{"formula": "C8H4As2", "sg": "P2_1/c, #14", "case": "at 2 GPa", "xc": "r2SCAN+D3(BJ)", "volume [Å³/atom]": 12.7}
{"formula": "MoHfN2", "sg": "P-6m2, #187", "case": "at 4 GPa", "xc": "r2SCAN", "lattice constant a [Å]": 3.141, "lattice constant c [Å]": 10.19, "density [g/cm³]": 11.53, "mean distance to the nearest neighbour [Å]": 2.183, "shortest distance from Mo to its first shell of neighbours [Å]": 2.195, "longest distance from Mo to its first shell of neighbours [Å]": 2.227}
{"formula": "VTiN2", "sg": "R-3m, #166", "xc": "GFN1-xTB (tight binding)", "volume [Å³/atom]": 8.4}
{"formula": "InV2", "sg": "Cmcm, #63", "xc": "r2SCAN+D3(BJ)-ATM", "remark": "doubtful: the cells may differ in a second way, such as a distortion that only some of them made, so their differences needn't come from the stated change", "formation energy [eV/atom]": 0.09}
{"formula": "IrGe", "sg": "P6_3mc, #186", "xc": "optB88-vdW", "calculated band gap [eV]": 0.00, "experiment": "IrGe (phase not stated): band gap 0 eV (a metal, no gap)"}
{"formula": "ZnPbMg2Te4", "sg": "Pm, #6", "xc": "DD-r2SCANH", "onset of strong absorption (10 per μm) [eV]": 2.672, "reflectance at 589 nm [%]": 25.34, "refractive index at 589 nm": 3.027, "extinction coefficient at 589 nm": 0.000, "refractive index at 193 nm": 1.871, "extinction coefficient at 193 nm": 2.152}
{"formula": "trigonal Se", "sg": "P3_121, #152", "xc": "MACE-MPA-0+D3(BJ) (machine-learned potential)", "volume [Å³/atom]": 28.7, "experiment": "volume 27.10 Å³/atom (diffraction)"}
{"formula": "Sn2Ta2La", "sg": "I4/mmm, #139", "xc": "HSE06", "remark": "doubtful: it includes the strain energy of another functional's geometry", "formation energy [eV/atom]": -0.34}
{"formula": "Ga5FeRu4", "sg": "P4/mmm, #123", "xc": "MGGAC", "density of states within about 0.2 eV of the Fermi level [states/eV per atom]": 0.618, "largest spin moment on one atom [μB]": 2.435}
{"formula": "HgSn4S5", "sg": "R-3m, #166", "xc": "PBEsol", "volume [Å³/atom]": 23.0}
{"formula": "In4GeSb2Se", "sg": "I-42m, #121", "xc": "PBE0", "calculated smallest direct gap [eV]": 0.760}
{"formula": "V2OF5", "sg": "C2, #5", "case": "-3.6% biaxial strain in the (001) plane", "xc": "SevenNet-l3i5 (machine-learned potential)", "energy relative to the unstrained cell [meV/atom]": 3.181, "mean in-plane stress, positive in tension [GPa]": -1.087}
{"formula": "MnCaO2", "sg": "P4/mmm, #123", "case": "spins up-down-up-down", "xc": "HSE06", "magnetic moment [μB/atom]": 0.00}
{"formula": "Rb2UBr6", "sg": "Fm-3m", "xc": "TM", "remark": "doubtful: it includes the strain energy of another functional's geometry", "formation energy [eV/atom]": -1.75}
{"formula": "Sn2Ag5", "sg": "P-1, #2", "xc": "PBEsol", "density of states within about 0.2 eV of the Fermi level [states/eV per atom]": 0.315}
{"formula": "Ba2Ag2Zn4GaPb", "sg": "C2", "case": "-2.4% uniaxial strain along [010]", "xc": "SOGGA", "volume [Å³/atom]": 22.6}